Simulation summary

AgRh2Zn3 (Cmmm, no. 65) by SevenNet-l3i5 (machine-learned potential) (remark: without LO-TO splitting) -> top zone-centre optical mode 207 cm^-1
Mo2SiGe (Cmmm), on the lattice of Ti2SiGe by LDA (VWN) -> calculated energy gap 0.00 eV
Sr2AuN (R-3m) by MACE-MPA-0 (machine-learned potential) -> frequency of the lowest Γ-point optical mode (negative values denote imaginary frequencies) 64.21 cm^-1
MoPt4Ta (Pmmm, no. 47) by PET-MAD-S 1.6 (machine-learned potential) -> bulk elastic modulus 232 GPa
AsLiOSr2 (P4/mmm, no. 123) by WC -> ΔE_f -1.83 eV per atom
Cu2O2Sr (I41/amd, no. 141), uniaxially strained by +0.8% along [110] by r²SCAN -> V/N 14.6 Å³/atom
As2Ga (Pa-3, no. 205) by PET-OMAD-S (machine-learned potential) -> bulk elastic modulus 66 GPa
Al3MnRh2 (P4/mmm, no. 123) by GGA-PBEsol -> bulk elastic modulus 186 GPa
CoRuSi3V (R3m, no. 160), at 12 gigapascals by r²SCAN -> electronic DOS in a window of about ±0.2 eV centered on the Fermi energy 0.582 states/eV per atom
cubic Cl2Sr, biaxially strained by -3% in the (001) plane by GGA-PBEsol -> V/N 26.4 Å³/atom; vs measured: unstrained Cl2Sr (Fm-3m): volume = 28.23 Å³/atom (diffraction)
Cl4KRb2Tl (P2/m, no. 10) by HSE -> ⟨d⟩ from the Cl site to its 6 NNs 3.274 angstrom
AuCuSn (I4/mmm, no. 139), uniaxially strained by +4.5% along [110] by HSE (remark: doubtful) -> strain energy per atom 9.398 meV atom⁻¹
BFTe (Amm2, no. 38) by PET-MAD-S 1.6+D3(BJ) (machine-learned potential) -> polycrystalline shear modulus in the Voigt-Reuss-Hill approximation 7.85 GPa, VRH Young's modulus 20.25 GPa, ν (Hill average) 0.289
ordered AlSnSe1.5S0.5 (Fmm2, no. 42), uniaxially strained by -4.5% along [010] by PET-OMat-S (machine-learned potential) -> V/N 25.9 Å³/atom
TaNi2In (Fm-3m) by GGA-PBEsol -> V/N 14.2 Å³/atom
AgSb (Fm-3m) by GGA-PBEsol -> V/N 22.8 Å³/atom
In2S3 (Imm2, no. 44), uniaxially strained by +2% along [100] by r²SCAN -> longest S bond length in the first coordination shell 2.526 angstrom, mean transverse normal strain -0.554 %
ordered HgSe0.75S0.25 (Amm2, no. 38), uniaxially strained by -3% along [010] by MACE-MPA-0 (machine-learned potential) (remark: without LO-TO splitting) -> top zone-centre optical mode 214 cm^-1
A15 Nb3Rh, uniaxially strained by -1% along [110] by PET-OMat-S (machine-learned potential) -> frequency of the lowest Γ-point optical mode (negative values denote imaginary frequencies) 116.8 cm^-1
AlRh2Si (P4/mmm, no. 123) by GGA-PBEsol -> Debye characteristic temperature from elastic data 449.1 K
Ca2N2S (C2/c), +1.6% uniaxial strain along [010] by GGA-PBEsol -> calculated energy gap 0.00 eV
CsRb3AuI2Cl (Pm) by GGA-PBEsol -> polycrystalline shear modulus in the Voigt-Reuss-Hill approximation 5.57 GPa, VRH Young's modulus 14.42 GPa, maximum zone-centre vibrational frequency of the computational cell 104.6 cm^-1, mixing energy relative to Rb4AuI2Cl and Cs4AuI2Cl in the P2/m structure 2.159 meV atom⁻¹, ν (Hill average) 0.294, v_L (polycrystal) 2.160 km/s
MoNbS2Se2 (P-6m2, no. 187) by HSE06+D3(BJ) -> ΔE_f -1.01 eV per atom
CuS3Sr2 (Immm, no. 71), at the lattice parameters of Ba2CuS3 by SevenNet-l3i5 (machine-learned potential) (remark: without LO-TO splitting) -> top zone-centre optical mode 222 cm^-1
Ni2TaW3 (Fmm2, no. 42) by HSE -> electronic DOS in a window of about ±0.2 eV centered on the Fermi energy 0.553 states/eV per atom
LaSi2NbO8 (I-4m2), on the lattice of YSi2NbO8 by r²SCAN -> mean NN distance 1.706 angstrom, ⟨d⟩ from the La site to its 8 NNs 2.341 angstrom
alpha-As2Te3, biaxially strained by -2% in the (001) plane by rVV10 -> frequency of the lowest Γ-point optical mode (negative values denote imaginary frequencies) 37.00 cm^-1
AgAu3Pd6Sn2 (Cm, no. 8) by HISS -> calculated energy gap 0.00 eV
As2GaIn2Sb (P1, no. 1) by GGA-PBEsol (remark: doubtful: it relaxed to a cell whose proportions differ from the given one's by over 8%) -> maximum zone-centre vibrational frequency of the computational cell 243.5 cm^-1
hexagonal perovskite Ba5O15Ta4 by HSE -> calculated energy gap 4.65 eV; vs measured: band gap = 4.5 eV (powder, diffuse reflectance)
Ag2F6Pt (R-3, no. 148) by PET-MAD-S 1.6 (machine-learned potential) -> frequency of the lowest Γ-point optical mode (negative values denote imaginary frequencies) 52.82 cm^-1
AgCuGa (P-6m2, no. 187) by HSE -> bulk elastic modulus 95 GPa